Simulation summary

HfZr4Zn5 (P4/mmm) was studied in r²SCAN, where its formation enthalpy equals -0.3 eV per atom.

Ca4BiSe2Cl (I4/mmm) was studied in HSE06, where its ρ_calc equals 4.126 g/cm^3, its mean nearest-neighbour distance equals 3.044 Å, its unit-cell parameter a equals 6.091 Å, its cell parameter along the c axis equals 12.21 Å and its average distance from the Bi site to its 6 nearest neighbors equals 3.051 Å.

Within PBEsol, Ca2ZrSnO6 (Pmm2, orthorhombic) (cell parameters taken from Pb2ZrSnO6) is found to have a mean nearest-neighbour distance of 2.086 Å and a mean first-shell distance ⟨R⟩ for the Ca site of 2.486 Å.

CmO2 (Fm-3m, cubic) (-0.5% biaxial strain parallel to (111)) was studied in PBEsol+SOC (remark: doubtful), where its mean density of states in a window of roughly ±0.2 eV centred on EF equals 0.592 states/eV per atom.

Within HSE06, MgPb2ZnTe4 (Pmm2, orthorhombic) is found to have an atomic volume of 39 Å³ per atom.

Within r²SCAN, Pb7SSe4Te2 (R-3m, rhombohedral) (under uniaxial strain of +0.8% in the [11-20] direction) is found to have a theoretical Eg (direct) of 0.782 eV.

Within PBEsol, In2GaAs3 (C2/m, monoclinic) (+2% biaxial strain parallel to (001)) is found to have a unit-cell parameter a of 5.784 Å, a b-axis lattice constant of 5.653 Å, a cell parameter along the c axis of 16.45 Å, a ρ_calc of 6.471 g/cm^3, a mean nearest-neighbour distance of 2.658 Å and a minimum distance from Ga to its nearest neighbors of 2.699 Å.

Pb6SSe4Te (P3m1) (-1.2% biaxial strain in the (0001) plane) was studied in PBEsol, where its atomic volume equals 28 Å³ per atom.

CuZnS2O8 (C2/m, monoclinic) (+2.25% (001) biaxial strain, out-of-plane dimension fixed) was studied in HSE06, where its theoretical bandgap energy equals 3.0 eV.

NiPt3 (P4/nmm, tetragonal) was studied in WC, where its magnetic moment per atom equals 0.2 μ_B/atom.

Within r²SCAN+D3(BJ), Ag6AsPS6 (R3, rhombohedral) (under 0.5 GPa pressure) is found to have an effective mass of electrons of 0.48 m_e.

Mg3TeSe2 (Immm, orthorhombic) was studied in LDA (remark: doubtful: it includes the strain energy of another functional's geometry), where its formation enthalpy equals -1.1 eV per atom.

Within rev-vdW-DF2, Pt5S3Se6Te (P3m1, trigonal) (+2.25% biaxial strain parallel to (0001)) is found to have an atomic volume of 20 Å³ per atom.

YW4Cu3O12 (Im-3, cubic) (cell parameters taken from YCr4Cu3O12) was studied in PBEsol, where its bulk elastic modulus equals 423 GPa.

NiPtSn8 (C222, orthorhombic) was studied in HSE06, where its mean density of states in a window of roughly ±0.2 eV centred on EF equals 0.302 states/eV per atom.

Cd4S2SeTe (P3m1, trigonal) (under uniaxial strain of -3% in the [0001] direction) was studied in AM05, where its theoretical Eg (direct) equals 0.161 eV.

In the lab, unstrained Mo2Ga2C (P63/mmc) shows a = 3.033, c = 18.081 Å. Within r²SCAN, Mo2Ga2C (P63/mmc, hexagonal) (under uniaxial strain of -1.6% in the [0001] direction) is found to have a unit-cell parameter a of 3.068 Å, a cell parameter along the c axis of 17.69 Å, a ρ_calc of 7.909 g/cm^3, a mean nearest-neighbour distance of 2.235 Å, a minimum distance from C to its nearest neighbors of 2.113 Å and a d_max from C to its first coordination shell of 2.113 Å.

C20H13Br2Sb (P-1, triclinic) was studied in CAM-B3LYP, where its theoretical bandgap energy equals 6.6 eV.

Within WC, CaGeSe2 (Fd-3m) is found to have an onset of the high-absorption region (α ≥ 10/μm) of 2.279 eV, a reflectance R at λ = 589 nm of 38.87 %, a refractive index at 589 nm of 4.285, a 589 nm extinction coefficient of 0.329, a refractive index at 193 nm of 0.583 and a 193 nm extinction coefficient of 1.849.

Ag2HgSnS2Se2 (Cm, monoclinic) was studied in B3PW91 (remark: doubtful), where its median optical transition energy E_med equals 5.067 eV.

Within PET-OMat-S (machine-learned potential), Ir3Ni2Cu (P3m1, trigonal) is found to have a lowest optical phonon frequency at Γ (imaginary shown as negative) of 47.16 cm⁻¹.

theta-Al2O3 (+3.6% uniaxial deformation along [100], cell otherwise fixed) was studied in HSE06 (remark: doubtful: two programs disagree under PBEsol), where its strain energy equals 10.34 meV per atom.

Within PET-OMat-S (machine-learned potential), Ni3AuIn2 (P6/mmm, hexagonal) is found to have a bulk elastic modulus of 109 GPa.

Ba2AgPd3Al4 (P-4m2) was studied in LDA (VWN), where its mean density of states in a window of roughly ±0.2 eV centred on EF equals 0.608 states/eV per atom.